r2SCAN+rVV10 gives PtRuCaSi₂ [I-4m2] a mean atomic volume of 16.8 A^3/atom.
hybrid DFT (HSE06) predicts that MgCaRb₂Sb₂ [P-4m2] ([001] axis strained uniaxially by +0.5%) (remark: doubtful) has a direction-averaged hole mass mh (harmonic mean) of 0.792 m₀.
BEEF-vdW gives Ti₄Zr₃HfGe₄ [Amm2] (biaxially strained by -3.6% in the (010) plane) a DOS near EF (about ±0.4 eV) of 0.921 states/eV per atom.
DFT (r2SCAN) predicts that GaIn₅P₄Sb₂ [Pmm2] (biaxially strained by +1.6% in the (010) plane) has a total energy per atom referenced to zero strain of 5.094 meV/atom and an average in-plane stress (tensile positive) of 1.775 GPa.
DFT-PBEsol predicts that VPO5 [P42/mbc] (-1% uniaxial strain along [001]) has a static dielectric constant κ of 11.3.
rVV10 predicts that C₂₈H₁₆N₂ [C2/c] (under 3 GPa) has a mean atomic volume of 8.7 A^3/atom. When C28H16N2 (C2/c) at ambient pressure is measured, the volume is 10.38 Å³/atom (190 K, diffraction).
HSE06+D3(BJ) predicts that C₈H₁₈N₂O₄ [C2/m] (remark: doubtful: it includes the strain energy of another functional's geometry) has a ΔEf of -0.47 eV/atom.
rSCAN predicts that BiAgSr₂ [P4/mmm] (initialized in form 2 of P4/mmm) (remark: doubtful: it includes the strain energy of another functional's geometry) has a ΔEf of -0.66 eV/atom.
hybrid DFT (HSE06) gives SrBi2SnO6 [R3] (-0.8% biaxial strain in the (10-10) plane) (remark: doubtful: the cells may differ in a second way, such as a distortion that only some of them made, so their differences needn't come from the stated change) a calculated band gap of 4.37 eV.
HSE12s predicts that Pb₃O₄ [Pbam] (biaxially strained by +1% in the (001) plane) has a calculated band gap of 2.11 eV. Measurements on unstrained Pb3O4 (P42/mbc) find a band gap of 2.1 eV (powder, optical).
SevenNet-0 (machine-learned potential) predicts that Co₂Fe₂Mn [Fmm2] (remark: doubtful: it relaxed to a cell whose proportions differ from the given one's by over 8%; without LO-TO splitting) has a maximum zone-center phonon frequency (no LO-TO splitting) of 345 1/cm.
MS0 predicts that IrRu7 [Fm-3m] has a DOS near EF (about ±0.2 eV) of 0.903 states/eV per atom.
r2SCAN+SOC predicts that Cu₂Au₃ [R-3m] has a DOS near EF (about ±0.2 eV) of 0.295 states/eV per atom.
DFT-PBEsol gives Pt₃CoY₂Si₄ [P-4m2] a compression modulus of 166 GPa.
MACE-MPA-0 (machine-learned potential) gives Sc₂SbS [R-3m] a mean atomic volume of 21.3 A^3/atom.
hybrid DFT (HSE06) gives Pb₂Ca₂KRb₃ [Pm] (biaxially strained by +1.5% in the (100) plane) a calculated band gap of 0.00 eV.
DFT-PBEsol gives AlCo₄Mn₃ [Cmmm] (Cmmm chemical order, 33% hetero-pairs) a mean atomic volume of 11.1 A^3/atom.
DFT (r2SCAN) predicts that Ru₂TaHfO₈ [C2/m] has a magnetic moment per atom of 0.25 μ_B/atom.
DFT-PBEsol predicts that Co₂Ta₂Hf₃ [C2/m] (under 8 GPa) has a DOS near EF (about ±0.2 eV) of 0.768 states/eV per atom.
MACE-MPA-0 (machine-learned potential) gives BiAgBa [P6₃/mmc] (biaxially strained by -1.5% in the (11-20) plane) a mean atomic volume of 32.9 A^3/atom. In the lab, unstrained BiAgBa (P63/mmc) shows a volume of 32.39 Å³/atom (diffraction).
v2-sregTM gives Ba₂AsTaO₆ [Fm-3m] an electron effective mass m* of 0.69 m₀.
DFT-PBEsol predicts that Ge₃Si₆C [R3m] (biaxially strained by +1% in the (0001) plane) has a mean atomic volume of 19.1 A^3/atom.
SevenNet-l3i5 (machine-learned potential) predicts that Ga₅Ni₂Ba [Immm] has a compression modulus of 48 GPa.
mBEEF gives In₄SeS₂ [R-3m] (remark: doubtful) a DOS near EF (about ±0.2 eV) of 0.358 states/eV per atom.